compound	space group	system	theory	remark	result	observed
ordered PbHf₀.₅Ti₀.₅O₃	P4mm	-2% biaxial strain parallel to (001)	DFT (PBE)	-	hole mass (harmonic mean over directions) 0.548 m_e; energy relative to the unstrained cell 4.755 meV/atom; mean in-plane stress, positive in tension -2.376 GPa	-
KLuS₂	R3̄m	-1.5% biaxial strain parallel to (101̄0)	r2SCAN meta-GGA	-	volume 24.2 Å³ per atom	unstrained KLuS2 (R-3m): volume = 24.61 Å³/atom (301 K, diffraction)
Mn₃ISn₂N	R3m	-	DFT (PBEsol)	-	energy of formation 0.05 eV per atom	-
nitratine (NaNO3)	R-3c	+2.4% biaxial strain in the (0001) plane	DFT (PBEsol)	-	lattice constant a 5.236 Å; lattice constant c 16.01 Å; density 2.228 g/cm³; mean distance to the nearest neighbour 1.496 Å; shortest distance from O to its first shell of neighbours 1.262 Å; longest distance from O to its first shell of neighbours 1.262 Å	unstrained NaNO3 (calcite type, R-3c): a = 5.07, c = 16.82 Å (298 K); unstrained NaNO3 (soda-niter, R-3c): density = 2.261 g/cm³
RbLiS	P63/mmc	-	r2SCAN meta-GGA	-	bulk modulus 28 GPa	-
hcp Cu	-	-	EAM (force field)	-	lowest optical phonon at the zone centre (negative if imaginary) 99.62 cm⁻¹	-
FePt₂Ni₉	P4/mmm	under uniaxial strain of +1% in the [001] direction	DFT-LDA	-	net moment 0.74 μB per atom	-
KMgBiH₆	P3m1	-	WC	-	volume 14.6 Å³ per atom	-
CaLaPd4As4	C2/m	-	DFT (PBEsol)	-	energy of formation -0.85 eV per atom	-
NiAs-type PtBi	-	-	r2SCAN meta-GGA	-	density of states within about 0.2 eV of the Fermi level 0.439 states/eV per atom; mean Fermi velocity 9.501 10⁵ m/s	-
CuZnO₂	P3m1	-	DFT (PBE)	-	density of states within about 0.2 eV of the Fermi level 0.709 states/eV per atom; mean Fermi velocity 2.027 10⁵ m/s	-
LuScAl₂O₆	P4/mmm	-	r2SCAN+rVV10	-	mean electron mass 0.74 electron masses	-
Ca₃MnO₄	P4/mmm	-	DFT (PBEsol)	not the ground state	volume 12.8 Å³ per atom	-
ordered Hf₀.₅Ti₀.₅NbC₂	C2/m	ε_biax = -1.5% in the (100) plane, all other strains zero	DFT (PBEsol)	-	theoretical band gap 0.00 eV	-
ordered In₀.₅Ga₀.₅S₀.₂₅Se₀.₇₅	R3m	+0.8% biaxial strain parallel to (0001)	PBE+D3(BJ)	-	lattice constant a 3.882 Å; lattice constant c 48.18 Å; density 5.054 g/cm³; mean distance to the nearest neighbour 2.550 Å; shortest distance from Se to its first shell of neighbours 2.511 Å; longest distance from Se to its first shell of neighbours 2.628 Å	-
ordered MgSn₀.₂₅Ge₀.₂₅Si₀.₅N₂	P1	-	HSEsol	-	theoretical band gap 3.93 eV	-
ReC₂	P6₃/mmc	-	DFT-LDA	-	density of states within about 0.2 eV of the Fermi level 0.392 states/eV per atom	-
ordered Ge₀.₂₅Si₀.₇₅O₂	C2/m	+1.5% biaxial strain parallel to (100)	GLLB-SC	-	theoretical band gap 6.08 eV	-
TaWCrAsP2	Cm	-	MACE-MPA-0 (machine-learned potential)	-	bulk modulus 184 GPa	-
layered hexagonal ScN	-	-	PET-OMat-S (machine-learned potential)	without LO-TO splitting	top optical phonon 492 cm⁻¹	ScN (Fm-3m): highest zone-centre phonon = 340.7 cm⁻¹ (film, spectroscopic ellipsometry)
Ge₂Bi₂Se₂Te₃	Cm	-	DFT (PBE)	-	theoretical band gap 0.22 eV	-
ordered Si₀.₅Ge₁.₅N₂O	P1	-	GW (G0W0 from PBEsol)	-	theoretical band gap 5.02 eV	-
WO₂	P2₁/c	-	DFT (PBEsol)	-	energy of formation -1.72 eV per atom	formation enthalpy = -1.97 eV/atom (298 K)
InBAlN₃	P2₁	-	HSE06 hybrid DFT	-	theoretical band gap 3.60 eV	-
W3MoO12	Pmm2	+1.2% uniaxial strain along [010]	DFT (PBE)	-	lattice constant a 5.317 Å; lattice constant b 10.83 Å; lattice constant c 4.006 Å; density 6.044 g/cm³; mean distance to the nearest neighbour 1.835 Å; shortest distance from O to its first shell of neighbours 1.718 Å	-
Zn3TlPAs2	P-6m2	+1% biaxial strain in the (0001) plane, other dimensions held	PET-OMat-S (machine-learned potential)	-	energy relative to the unstrained cell 1.657 meV/atom; mean in-plane stress, positive in tension 1.174 GPa	-
ordered Ta₃.₅Nb₀.₅CN	Pm	ε_biax = -3.6% in the (010) plane, all other strains zero	r2SCAN meta-GGA	-	mean distance to the nearest neighbour 2.111 Å; shortest distance from C to its first shell of neighbours 2.117 Å; longest distance from C to its first shell of neighbours 2.152 Å	-
ordered ZnSn₀.₅Ge₀.₅O₃	R3	-	rigid-ion Morse (force field)	-	elastic constant C44 105.8 GPa; Poisson's ratio (Hill average) 0.279; longitudinal speed of sound in a polycrystal 7.228 km/s; transverse speed of sound in a polycrystal 4.002 km/s; elastic Debye temperature 611.8 K	-
NaH₂As₃O₉	P1̄	+0.5% biaxial strain parallel to (001)	r2SCAN+rVV10	-	theoretical smallest direct gap 3.328 eV	-
HfSe₂	-	sheet, both in-plane lattice constants changed by +4%	DFT (PBEsol)	without LO-TO splitting	top optical phonon 206 cm⁻¹	-
YAlGa₂N₄	I4̄	under uniaxial strain of +0.8% in the [001] direction	r2SCAN meta-GGA	-	volume 12.6 Å³ per atom	-
La₂AlLuO₆	Pm	-	DFT (PBE)	-	mean electron mass 0.53 electron masses	-